Simulation summary

Experiment gives CrPdO2 (delafossite, R-3m) an ordered moment of 2.2 μB (single crystal, for Cr, 2 K, single-crystal neutron diffraction). Within DFT (PBE), monoclinic CrPdO₂ in C2/m is found to have a largest single-site spin moment (m_max) of 2.631 μ_B. Within DFT (PBE), Pb3Zr2TiO9 in Amm2 is found to have a mean atomic volume of 14.2 Å3/atom. Within rVV10, trigonal VWS₃Se in P3m1 (using the WMoS₃Se cell parameters) is found to have a mean nearest-neighbour distance of 2.434 Å and an average V-site bond length (6 nearest neighbors) of 2.417 Å. Within DFT (PBEsol), tetragonal SnSrP in P4/nmm is found to have a mean atomic volume of 27.7 Å3/atom. Within MACE-MPA-0 (machine-learned potential), trigonal MoTiN₂ in P3̄m1 (+3% axial strain in the [11̄00] direction) is found to have a strain energy per atom of 11.43 meV/atom and a uniaxial stress (+ tensile, − compressive) of 11.95 GPa. rhombohedral ordered CdS₀.₆Se₀.₄ in R3m was studied in DFT (PBEsol), where its mean atomic volume equals 26.1 Å3/atom. GeBi2Sb2Te7 in P3m1 (+1.5% biaxial strain in the (0001) plane, other dimensions held) was studied in DFT-LDA, where its calculated VBM–CBM gap equals 0.22 eV. tetragonal Al₁₆Fe₃Tm₄ in P4/mmm was studied in DFT (PBE), where its mean atomic volume equals 17.4 Å3/atom. orthorhombic Ta₂LiAgO₆ in Cmmm (pressurized to 12 GPa) was studied in DFT (PBE), where its directionally averaged hole effective mass (harmonic mean) equals 0.773 m_e. tetragonal Ti₂LaNaO₆ in I4̄2m (sheared by +4.5% between the [110] and [001] axes) was studied in DFT (PBEsol), where its calculated lowest direct bandgap equals 2.100 eV. Within DFT-LDA, rhombohedral Hg₃Mg₃BeSe₇ in R3m (using the BeMg₃Hg₃S₇ cell parameters) is found to have a mean nearest-neighbour distance of 2.380 Å and a Se-site bond distance averaged over the first neighbor shell of 2.435 Å. Within DFT-LDA, orthorhombic ordered Hf₀.₅Ti₀.₅WMo in Imm2 is found to have a density of states within about 0.2 eV of the Fermi energy of 0.496 states/eV per atom. Within HSE06@PBE, rhombohedral ordered InSe₀.₅S₀.₅ in R3m is found to have a calculated VBM–CBM gap of 0.97 eV. hexagonal Co₆HfGe₃Si₃ in P6̄m2 was studied in MACE-MPA-0 (machine-learned potential), where its Hill shear modulus equals 103.1 GPa, its polycrystalline Young's modulus (Hill) equals 263.7 GPa, its elastic stiffness constant C11 equals 323.6 GPa, its elastic stiffness constant C12 equals 121.8 GPa, its elastic stiffness constant C13 equals 118.4 GPa and its elastic stiffness constant C33 equals 441.6 GPa. Within DFT (PBEsol), cubic Ti₃ScN₄ in Pm3̄m (using the ScAl₃N₄ cell parameters) is found to have a mean nearest-neighbour distance of 2.094 Å and an average Ti-site bond length (6 nearest neighbors) of 2.094 Å. orthorhombic CrB₄ in Pnnm was studied in WC, where its enthalpy of formation equals -0.38 eV/atom. La4CuAlO8 in C2/m was studied in DFT (PBEsol), where its mean atomic volume equals 13.4 Å3/atom. Within DFT-LDA, rhombohedral Zn₂AsI in R3m is found to have a frequency of the lowest Γ-point optical mode (negative values denote imaginary frequencies) of 34.20 1/cm. Within DFT (PBEsol), tetragonal Ru₂YSi₂ in I4/mmm (pressurized to 4 GPa) is found to have a ΔV/V of -2.300 %. rhombohedral Al₃Sc₄N₇ in R3̄m (biaxially strained by -4.5% in the (0001) plane) was studied in DFT (r2SCAN), where its (0001) out-of-plane strain equals 1.618 %. orthorhombic Zn₃Cd₄Se₇ in Imm2 was studied in PET-OMAD-S+D3(BJ) (machine-learned potential), where its mean atomic volume equals 24.7 Å3/atom. Within WC, monoclinic Sn₃TiS₄Se₄ in C2/m (+2.4% axial strain in the [001] direction) (remark: doubtful: the gap is so narrow that the bands may be crossed or inverted) is found to have a calculated VBM–CBM gap of 0.11 eV. Within hybrid DFT (HSE06), trigonal Zn₃SiSe in P3m1 is found to have a calculated VBM–CBM gap of 0.00 eV. rhombohedral ordered MgSn₀.₅Si₀.₅O₃ in R3 (-1.5% axial strain in the [0001] direction) was studied in DFT (PBEsol), where its average transverse strain equals 0.242 %.